Simulation summary

According to DFT (PBE), a sheet of V2MoReSeS7 (in the unit cell of W2MoReSeS7) has a calculated VBM–CBM gap of 0.2 eV.
As measured, AlSb (F-43m) has a volume of 28.86 Å³/atom (diffraction). According to r²SCAN+D3(BJ), wurtzite AlSb [P63mc] has a volume per atom of 29 A^3/atom.